ordered Mg0.4Cd0.6S0.2Se0.8 (R3m), -1.5% biaxial strain in the (0001) plane; PET-MAD-S 1.6 (machine-learned potential); strain-induced change in total energy: 3.393 meV atom⁻¹; avg. in-plane stress (+ = tension): -1.350 GPa
LiAgIn2Te4 (I-4); PET-OMAD-S (machine-learned potential); bulk modulus: 33 GPa
Y4SbS3 (I4/mmm); HSE06; lowest zone-centre optic mode frequency (negative when imaginary): 64.64 1/cm
ZnGeN2 (R-3m); PET-OMAD-S+D3(BJ) (machine-learned potential) (remark: without LO-TO splitting); maximum zone-center phonon frequency (no LO-TO splitting): 636 1/cm; vs observed: ZnGeN2 (Pna21): highest zone-centre phonon = 785.9 cm⁻¹ (single crystal, polarized micro-Raman)
VMnAl (I4mm); GGA-PBEsol; lowest zone-centre optic mode frequency (negative when imaginary): 211.6 1/cm
LaCu2Sn3 (P6/mmm); HSE06; lowest zone-centre optic mode frequency (negative when imaginary): -35.24 1/cm
Mg2NaAlTe4 (I-42m); PET-OMAD-S (machine-learned potential); lowest zone-centre optic mode frequency (negative when imaginary): 36.45 1/cm
ordered Ta0.75Nb0.25NiGa (P-43m); SevenNet-l3i5 (machine-learned potential); bulk modulus: 172 GPa